Task: estimate the DFT-LDA result for Sb_{Te} in Rb2TeCl2Br4 [I4/m] (1-in-4 replacement) (remark: doubtful: the moment doesn't fit the electron count, so bands are partly filled on this k-mesh).
Answer: calculated widest gap near the Fermi level 1.237 eV and calculated gap between filled and empty levels 0.000 eV

Q: What does HSE give for HgZn7S7Te [Pm]?
A: The calculated widest gap near the Fermi level is 1.511 eV and the calculated gap between filled and empty levels is 1.511 eV.

Task: estimate the HSE result for Ga2Te5 [I4/m].
Answer: calculated widest gap near the Fermi level 1.613 eV and calculated gap between filled and empty levels 1.613 eV
In experiments on Ga2Te5 (I4/m), the smallest direct gap is 1.36 eV (film, optical absorption corrected for scattering).

Q: What does HSE give for Va_{O}^0 (site 3 of 3) in α-BiSeO3Cl (24-atom supercell)?
A: The calculated widest gap near the Fermi level is 3.176 eV and the calculated gap between filled and empty levels is 3.176 eV.

Q: What does LAK give for P_{As}^0 (site 1 of 3) in Al6PAs3Sb2 [Pm] (24-atom supercell)?
A: The calculated widest gap near the Fermi level is 1.428 eV and the calculated gap between filled and empty levels is 1.428 eV.

Task: estimate the B3LYP result for a neutral Cr-on-As antisite in CrAs2 [Pnn2] (36-atom cell).
Answer: calculated widest gap near the Fermi level 0.616 eV, calculated gap between filled and empty levels 0.616 eV, net spin moment of the cell 1 μB and largest spin moment on one atom 2.878 μB

Task: estimate the HSE result for SnGeBi2Te5 [R3m].
Answer: calculated widest gap near the Fermi level 0.423 eV and calculated gap between filled and empty levels 0.423 eV

Q: What does HSE give for K2PdO2 [Cmc21]?
A: The calculated widest gap near the Fermi level is 3.292 eV and the calculated gap between filled and empty levels is 3.292 eV.

Task: estimate the HSE result for a neutral Cr-on-Sc antisite in ScZnCrO4 [Imma] (28-atom cell).
Answer: calculated widest gap near the Fermi level 4.188 eV, calculated gap between filled and empty levels 4.188 eV, net spin moment of the cell 3 μB and largest spin moment on one atom 2.628 μB

Task: estimate the GGA-PBEsol result for Ge_{i}^0 in Na2BeGeAs2 [P3m1] (54-atom supercell).
Answer: calculated widest gap near the Fermi level 0.616 eV and calculated gap between filled and empty levels 0.000 eV

Q: What does r²SCAN give for Be substituting for Ga in InGa2As2Sb [I-4m2] (1 in 10)?
A: The calculated widest gap near the Fermi level is 0.227 eV and the calculated gap between filled and empty levels is 0.000 eV.

Task: estimate the HSE result for PbSe2 [I4/mcm].
Answer: calculated widest gap near the Fermi level 0.324 eV and calculated gap between filled and empty levels 0.324 eV